Calculated properties

At the r2SCAN level, CdHSeF in P6cc shows an enthalpy of formation of -1.1 eV per atom.
At the r²SCAN+rVV10 level, Na5CaSnSb in Pmm2 shows an enthalpy of formation of -0.5 eV per atom.
According to r²SCAN+rVV10, Cs2PbBi2Te5 in R-3m has an enthalpy of formation of -0.7 eV per atom.
At the PBEsol level, Cl7Na3Pb2 in Cm shows an enthalpy of formation of -1.5 eV per atom.
At the r2SCAN level, Zr2CS MAX phase in P63/mmc shows an enthalpy of formation of -1.6 eV per atom.
At the r2SCAN level, SrGaAlO4 in P21 shows an enthalpy of formation of -2.9 eV per atom.
According to r2SCAN, Ni2ScTi2Zr in Pmc21 has an enthalpy of formation of -0.3 eV per atom.
At the r²SCAN+rVV10 level, MgNa3P in P4/nmm shows an enthalpy of formation of -0.4 eV per atom.
According to r²SCAN+rVV10, BrCdI in P63mc has an enthalpy of formation of -0.9 eV per atom.
Experiment gives BiPr (Fm-3m) a formation enthalpy of -47.8 kcal/mol (NaCl type). At the r²SCAN+rVV10 level, NaCl-type BiPr shows an enthalpy of formation of -1.2 eV per atom.
At the r²SCAN+rVV10 level, C4O7Ti2 in Cmmm shows an enthalpy of formation of -1.8 eV per atom.
Measurements on NiO4W (P2/c) find a formation enthalpy of -1128.4 kJ/mol (298 K). At the r²SCAN+rVV10 level, wolframite-type NiO4W shows an enthalpy of formation of -2.0 eV per atom.
When SrH2 (Pnma) is measured, the formation enthalpy is -43 kcal/mol (298 K). At the HSE06 level, SrH2 in P4/nmm shows an enthalpy of formation of -0.6 eV per atom.
According to r2SCAN, LiNaO4S in P212121 has an enthalpy of formation of -2.0 eV per atom.
Experimentally, LiMoN2 (R3) has a formation enthalpy of -390 kJ/mol (high-temperature calorimetry). At the r2SCAN level, LiMoN2 in R3m shows an enthalpy of formation of -0.6 eV per atom.
Experiment gives BrI (Cmc21) a formation enthalpy of -0.0544 eV/atom (298 K). At the r2SCAN level, BrI in Cmcm shows an enthalpy of formation of -0.1 eV per atom.